MoP [P-6m2], -0.8% uniaxial strain along [0001] | SevenNet-0 (machine-learned potential) | strain energy: 0.648 meV per atom | uniaxial stress σ (positive in tension): -1.774 GPa
SnGeSi4N8 [Pm], -1.5% biaxial strain in the (001) plane | GGA-PBE | strain energy: 5.703 meV per atom | average in-plane stress (σ_xx + σ_yy)/2 (tensile > 0): -5.014 GPa
IrCo3 [Pm-3m] | GGA-PBEsol (remark: doubtful) | net magnetic moment μ: 0.99 Bohr magnetons per atom
YAgSi [No. 189] | r²SCAN (remark: doubtful) | density of states N(E) averaged over approximately E_F ± 0.2 eV: 0.129 states/eV per atom
MgZnO2 [P-4m2], +3% shear strain between [100] and [001] | GGA-PBE | minimum optical phonon frequency ω_min at the Γ point (imaginary modes negative): 180.8 cm^-1 | ⟨ε_∞⟩: 3.776
Ru2Nb3N5 [No. 166] | PET-OMAD-S (machine-learned potential) | second-order elastic constant C44: 131.0 GPa | Poisson's ratio (Voigt–Reuss–Hill average): 0.311 | isotropic aggregate V_P: 6.955 km s⁻¹ | S-wave velocity of the polycrystalline material: 3.644 km s⁻¹ | elastic Debye temperature θ_D: 561.5 K
Si2GeO6 [No. 5], +0.75% biaxial strain parallel to (001) | GGA-PBEsol (remark: doubtful) | reciprocal of the direction-averaged inverse hole effective mass: 3.259 mₑ
thiospinel CuRh2S4 | DFT-LDA (remark: doubtful) | density of states N(E) averaged over approximately E_F ± 0.4 eV: 0.465 states/eV per atom
TiSnS4 [No. 74] | GGA-PBEsol | calculated density: 3.860 g cm⁻³ | mean NN distance: 2.455 angstrom | a: 6.844 angstrom | unit-cell edge length b: 7.298 angstrom | c-axis lattice parameter: 10.16 angstrom | S-site bond length averaged over the 3 nearest neighbours: 2.499 angstrom
monoclinic Na2CO3, +2% biaxial (010) strain at constant perpendicular cell length | r²SCAN | mean NN distance: 1.680 angstrom | d_min(Na–first shell): 2.303 angstrom | longest Na bond length in the first coordination shell: 3.224 angstrom
SbB3N4 [No. 44] | GFN1-xTB (tight binding) | volume per atom: 13.4 Å^3/atom
Cs2AgV3F12 [No. 166] | PBE+U | volume per atom: 17.7 Å^3/atom
Hf2ZrS2Se4 [No. 8] | GGA-PBEsol | calculated VBM–CBM gap: 0.49 eV
PdPtNi6 [No. 25], magnetic ordering: ferromagnetic | GGA-PBEsol | volume per atom: 11.6 Å^3/atom
TaTiRe2 [No. 10], -1% biaxial strain parallel to (001) | PET-OMAD-S (machine-learned potential) | volume per atom: 15.2 Å^3/atom
Pd2LiAg3H4 [Amm2] | GGA-PBEsol | calculated density: 8.565 g cm⁻³ | mean NN distance: 1.849 angstrom | a: 4.393 angstrom | unit-cell edge length b: 4.378 angstrom | c-axis lattice parameter: 11.04 angstrom | Pd-site bond length averaged over the 2 nearest neighbours: 1.712 angstrom
Na2CdSnSe4 [I-42m] | GGA-PBEsol | heat of formation: -0.71 eV/atom
ScInC3N6 [No. 161] | MACE-MPA-0 (machine-learned potential) | heat of formation: -0.43 eV/atom
Ba2LaFe3O9 [No. 164], [11-20] axis strained uniaxially by +1% | DFT-LDA | volume per atom: 11.3 Å^3/atom
Ni2CuSn [Ama2], +1% biaxial strain in the (001) plane | GGA-PBEsol | volume per atom: 13.0 Å^3/atom [measured: unstrained Ni2CuSn (Fm-3m): volume = 13.05 Å³/atom (diffraction)]
HfNbC2 [P4/mmm] | r²SCAN | density of states N(E) averaged over approximately E_F ± 0.2 eV: 0.281 states/eV per atom | mean carrier speed at the Fermi energy: 7.493 10⁵ m/s | isotropic shear modulus μ (Hill approximation): 213.8 GPa | polycrystalline Young's modulus (Hill): 512.4 GPa | second-order elastic constant C11: 553.9 GPa | second-order elastic constant C12: 170.2 GPa
AuCuSn2 [No. 164], [0001] axis strained uniaxially by -3.6% | GGA-PBE | density of states N(E) averaged over approximately E_F ± 0.2 eV: 0.337 states/eV per atom | mean carrier speed at the Fermi energy: 11.36 10⁵ m/s | strain energy: 11.19 meV per atom | uniaxial stress σ (positive in tension): -4.942 GPa
SnPb3Se2Te2 [C2/m] | MACE-MPA-0 (machine-learned potential) | heat of formation: -0.46 eV/atom
CrMn5GaGe [No. 38] | SCAN (remark: doubtful: it includes the strain energy of another functional's geometry) | heat of formation: -0.03 eV/atom
GaBP2 [No. 46] | GGA-PBEsol | calculated density: 3.791 g cm⁻³ | mean NN distance: 2.077 angstrom | a: 7.059 angstrom | unit-cell edge length b: 7.125 angstrom | c-axis lattice parameter: 9.927 angstrom | B-site bond length averaged over the 4 nearest neighbours: 2.063 angstrom
InB5Al2N8 [No. 119] | r²SCAN | CBM effective mass: 0.47 mₑ
Cd3HgTe4 [P-43m], at 8 GPa | GGA-PBEsol | calculated lowest direct bandgap: 0.617 eV [measured: Cd0.75Hg0.25Te (alloy, F-43m): optical gap = 1.15 eV (film, electrodeposited as x = 0.72, annealed at 300 C with Hg loss, optical absorption)]
TaTi3Si4 [No. 47], -3% [001] uniaxial strain, lateral dimensions fixed | GGA-PBEsol | mean NN distance: 2.540 angstrom | d_min(Si–first shell): 2.519 angstrom | longest Si bond length in the first coordination shell: 2.862 angstrom
Sr2ZrSnO6 [Fm-3m] | HSE06@PBE | calculated VBM–CBM gap: 5.96 eV
KSbP2 [Fd-3m] | SevenNet-l3i5 (machine-learned potential) (remark: without LO-TO splitting) | highest phonon wavenumber at q = 0 (without LO–TO splitting): 337 cm^-1
ZrTaC2 [P4/mmm], +4.5% shear strain between [001] and [110] | PET-OMAD-S (machine-learned potential) | strain energy: 9.743 meV per atom | shearing stress (τ): 6.282 GPa
ordered PtNiGe0.5Si1.5 [No. 99] | GGA-PBE (remark: without LO-TO splitting) | highest phonon wavenumber at q = 0 (without LO–TO splitting): 426 cm^-1